{"compound": "CoRuCu", "space_group": "No. 107", "method": "MACE-MPA-0 (machine-learned potential)", "shear modulus (VRH average) [GPa]": 85.79, "Young's modulus E in the Hill approximation [GPa]": 222.8, "elastic tensor component C11 [GPa]": 299.7, "elastic tensor component C12 [GPa]": 112.3, "elastic tensor component C13 [GPa]": 146.6, "elastic tensor component C33 [GPa]": 248.5}
{"compound": "TaNbP₂", "space_group": "No. 8", "method": "r2SCAN meta-GGA", "ΔHf [eV/atom]": -1.06}
{"compound": "CuAu-ordered InGaSb₂", "space_group": "No. 115", "method": "r2SCAN+rVV10+SOC", "V/N [Å³/atom]": 31.5}
{"compound": "KNbSe₃", "space_group": "No. 160", "method": "DFT (PBEsol)", "V/N [Å³/atom]": 27.1}
{"compound": "Ge₄S₃Se", "space_group": "No. 12", "method": "r2SCAN meta-GGA", "mean Ge-site bond distance (CN = 6) [Å]": 2.724}
{"compound": "CaAl₂HfO₆", "space_group": "No. 123", "method": "DFT (PBEsol)", "hole conductivity effective mass (directional harmonic mean) [m₀]": 0.802}
{"compound": "PdPtNi6Si8", "space_group": "Pm", "method": "MACE-MPA-0 (machine-learned potential)", "shear modulus (VRH average) [GPa]": 68.57, "Young's modulus E in the Hill approximation [GPa]": 180.1}
{"compound": "Mo₄SSe₄Te₃", "space_group": "No. 156", "system": "+3% biaxial strain in the (0001) plane, other dimensions held", "method": "r2SCAN+rVV10", "remark": "without LO-TO splitting", "highest optical phonon frequency at Γ [cm⁻¹]": 389}
{"compound": "CsAu₃S₂", "space_group": "No. 164", "method": "HSE06@PBE", "calculated VBM–CBM gap [eV]": 2.40}
{"compound": "K₂CoGe₂O₆", "space_group": "No. 20", "method": "r2SCAN meta-GGA", "total magnetic moment per atom [μB/atom]": 0.27}
{"compound": "LiBiTi₂O₆", "space_group": "No. 146", "system": "+3% biaxial strain in the (0001) plane", "method": "DFT (PBEsol)", "V/N [Å³/atom]": 11.8}
{"compound": "HfTi5Si6", "space_group": "Pmmm", "system": "at 5 GPa", "method": "r2SCAN meta-GGA", "DOS near EF (about ±0.4 eV) [states/eV per atom]": 0.512}
{"compound": "FeMnCuNi", "space_group": "No. 47", "method": "MACE-MPA-0 (machine-learned potential)", "remark": "not the ground state", "B0 [GPa]": 151}
{"compound": "HfZrSiGe", "space_group": "No. 51", "method": "r2SCAN meta-GGA", "DOS near EF (about ±0.4 eV) [states/eV per atom]": 0.384}
{"compound": "InAl₃P₄", "space_group": "No. 160", "method": "HSE06 hybrid DFT", "calculated VBM–CBM gap [eV]": 1.90}
{"compound": "Al₂Ni", "space_group": "No. 225", "method": "WC", "DOS near EF (about ±0.2 eV) [states/eV per atom]": 0.432, "mean Fermi velocity ⟨vF⟩ [10⁵ m/s]": 8.928}
{"compound": "Gd2Ni17Si9", "space_group": "Fmmm", "method": "PBE+U", "highest spin moment of any atom [Bohr magnetons]": 6.890}
{"compound": "NbRu", "space_group": "P4/mmm", "system": "+2.4% shear strain between [110] and [001]", "method": "r2SCAN meta-GGA", "DOS near EF (about ±0.2 eV) [states/eV per atom]": 1.125, "mean Fermi velocity ⟨vF⟩ [10⁵ m/s]": 4.711, "ΔE vs. the undeformed cell [meV atom⁻¹]": 1.467, "shear component of the stress tensor [GPa]": 1.202}
{"compound": "BiSbTe3", "space_group": "R3m", "method": "PET-MAD-S 1.6+D3(BJ) (machine-learned potential)", "shear modulus (VRH average) [GPa]": 16.02, "Young's modulus E in the Hill approximation [GPa]": 40.47, "elastic tensor component C11 [GPa]": 56.76, "elastic tensor component C12 [GPa]": 17.11, "elastic tensor component C13 [GPa]": 19.09, "elastic tensor component C33 [GPa]": 36.61}
{"compound": "Ge5Si", "space_group": "Imm2", "system": "-0.75% biaxial strain in the (001) plane", "method": "HSE06@PBE", "calculated minimum direct energy gap [eV]": 1.266}
{"compound": "cubic Mg₂Si", "method": "r2SCAN meta-GGA", "ν_VRH": 0.164, "longitudinal wave speed cL in a polycrystal [km/s]": 7.953, "aggregate shear-wave velocity VS [km/s]": 5.040, "θD^el [K]": 597.2, "expt.": "Poisson's ratio 0.18, Debye temperature 578 K (from elastic constants, from measured elastic constants)"}
{"compound": "TiSiC₂", "space_group": "No. 186", "method": "DFT (PBE)", "remark": "without LO-TO splitting", "highest optical phonon frequency at Γ [cm⁻¹]": 782}
{"compound": "ZnCu₂P₂", "space_group": "No. 139", "method": "PBE+D3(BJ)", "ΔHf [eV/atom]": 0.09}
{"compound": "BiO₂", "space_group": "No. 136", "system": "at 4 GPa", "method": "DFT (PBEsol)", "V/N [Å³/atom]": 15.0, "expt.": "BiO2 (P21/m) at ambient pressure: volume 23.80 Å³/atom (298 K, diffraction)"}